Calculated properties

Task: estimate the DFT-PBEsol result for CoNi3Si8 (Cmmm).
Answer: mean atomic volume 12.8 A^3/atom

Q: What does SevenNet-l3i5 (machine-learned potential) give for MoHfGe (Pnma, orthorhombic) (+1.5% biaxial strain in the (100) plane)?
A: The mean atomic volume is 17.5 A^3/atom.

Task: estimate the MACE-MPA-0 (machine-learned potential) result for Cu2ZrGe2 (I4/mmm, tetragonal).
Answer: mean atomic volume 15.6 A^3/atom

Q: What does HSE03 give for Hf3ZrC4 (Cmmm, orthorhombic)?
A: The mean atomic volume is 12.6 A^3/atom.

Task: estimate the rVV10 result for FeNO2F6 (Cmmm, orthorhombic) (at 6 GPa).
Answer: mean atomic volume 10.5 A^3/atom

Task: estimate the HISS result for PbSiP2 (I-42d, tetragonal).
Answer: mean atomic volume 22.3 A^3/atom

Q: What does DFT-r2SCAN give for Sn3Mg5Se8 (R-3m, rhombohedral)?
A: The mean atomic volume is 23.4 A^3/atom.

Q: What does DFT-PBEsol give for Nb3W5 (Im-3m)?
A: The mean atomic volume is 16.3 A^3/atom.

Task: estimate the HSE06+D3(BJ) result for SbO2At (Cmcm, orthorhombic) (-1% biaxial strain in the (001) plane).
Answer: mean atomic volume 18.8 A^3/atom

Task: estimate the HSE06+D3(BJ) result for Pt5Se6Te4 (P3m1, trigonal) (+1.5% uniaxial strain along [11-20]).
Answer: mean atomic volume 20.6 A^3/atom

Task: estimate the DFT-PBEsol result for Ca2LaBiO6 (R-3).
Answer: mean atomic volume 15.2 A^3/atom

Task: estimate the AM05 result for NbN (Cm, monoclinic).
Answer: mean atomic volume 11.8 A^3/atom
As measured, NbN (Fm-3m) has a volume of 10.52 Å³/atom (diffraction).